alpha-BiB₃O₆ (C2); DD-RSH-CAM with spin-orbit coupling; theoretical band gap 6.7 eV [measured: band gap = 4.55 eV (single crystal)]